DFT results

wurtzite cadmium telluride (#186), under 1.5 GPa by Stillinger-Weber (force field) -> cell volume per atom 32.9 Å3/atom [expt.: CdTe (F-43m) at ambient pressure: volume 34.01 Å³/atom (diffraction)]
Na2Cu2SeTe (#99) by PBEsol (remark: without LO-TO splitting) -> maximum zone-center phonon frequency (no LO-TO splitting) 181 cm⁻¹
WO3 (Cmcm), -3% uniaxial strain along [100] by PBE -> average electron effective mass 0.36 m_e [expt.: unstrained WO3 (P21/c): electron mass 0.9 m_e (298 K, approximate value)]
4Hb-TaSe2 (P63/mmc), -3.6% biaxial strain in the (0001) plane, other dimensions held by PBE -> DOS within ~0.4 eV of EF 0.486 states/eV per atom
Au2CuGe3 (#164), -0.75% biaxial strain parallel to (0001) by PBE -> DOS within ~0.4 eV of EF 0.362 states/eV per atom, strain energy 0.980 meV atom⁻¹, average in-plane stress (tensile positive) -1.024 GPa
HfZrO4 (HZO) (#7), +0.75% biaxial strain parallel to (010) by PBE -> hole effective mass (harmonic mean over directions) 1.880 m_e, strain energy 1.626 meV atom⁻¹, average in-plane stress (tensile positive) 3.221 GPa
Tl2ClI (Amm2), -3% uniaxial strain along [100] by PBEsol -> cell volume per atom 33.7 Å3/atom
MgZnO2 (#156), uniaxial [0001] strain of +1% by PBE -> strain energy 0.428 meV atom⁻¹, uniaxial stress (+ tensile, − compressive) 1.086 GPa
Tl2RbBiI6 (Fm-3m), on the lattice of Cs2RbBiI6 by SevenNet-0 (machine-learned potential) -> lowest zone-center optical phonon frequency (negative if imaginary) -26.06 cm⁻¹
rutile germanium dioxide (#136), [100]–[001] shear strain: +4.5% by PET-MAD-S 1.6 (machine-learned potential) -> strain energy 9.130 meV atom⁻¹, shear stress 6.957 GPa
MnPtGe (P63/mmc) by r2SCAN -> calculated energy band gap 0.00 eV
HfMnAl (#38) by PBE -> lattice parameter a 8.355 Å, unit-cell parameter b 5.186 Å, lattice parameter c 8.831 Å
CdZnS2 (P3m1), -2.4% biaxial strain in the (10-10) plane by r2SCAN -> hole effective mass (harmonic mean over directions) 0.576 m_e, strain energy 9.289 meV atom⁻¹, average in-plane stress (tensile positive) -2.610 GPa
TiIr2PtSi4 (#6) by r2SCAN -> min. Ti–1NN distance 2.579 Å, d_max from Ti to its first coordination shell 2.665 Å
Mn2Fe5 (#166), uniaxial [0001] strain of +4.5% by MACE-MPA-0 (machine-learned potential) -> strain energy 13.23 meV atom⁻¹, uniaxial stress (+ tensile, − compressive) 8.357 GPa
Pb4SnS3Te2 (#107), uniaxial [110] strain of -1% by PET-MAD-S 1.6 (machine-learned potential) -> strain energy 1.105 meV atom⁻¹, uniaxial stress (+ tensile, − compressive) -1.162 GPa
HgZnO2 (#65), uniaxial [100] strain of +2.4% by PBE -> d_max from Zn to its first coordination shell 2.020 Å, average lateral strain -0.707 %
TaNb2VO10 (Pm), at 12 GPa by HSE06 -> calculated lowest direct bandgap 3.468 eV
WSe3 (tungsten triselenide) (#129) by r2SCAN (remark: doubtful) -> DOS within ~0.2 eV of EF 0.289 states/eV per atom
hcp nickel (#194), -1.6% biaxial strain parallel to (11-20) by PBE -> DOS within ~0.2 eV of EF 1.946 states/eV per atom, mean carrier speed at the Fermi energy 2.157 10⁵ m/s, spin polarization near the Fermi level -83.01 %, largest local magnetic moment (spin contribution) 0.680 Bohr magnetons [expt.: unstrained Ni (Fm-3m): ordered moment 0.6 μB (for Ni, reduced to saturation at 0 K)]
Cd3STe2 (I-4m2) by PBE -> calculated lowest direct bandgap 0.488 eV
CdZnPbO4 (#51) by MACE-MPA-0+D3(BJ) (machine-learned potential) -> bulk modulus K 122 GPa
C15 NbCr2 by PBEsol -> DOS within ~0.2 eV of EF 1.113 states/eV per atom
MnVPSb (P3m1), at 2 GPa by LDA -> net magnetization 0.43 Bohr magnetons per atom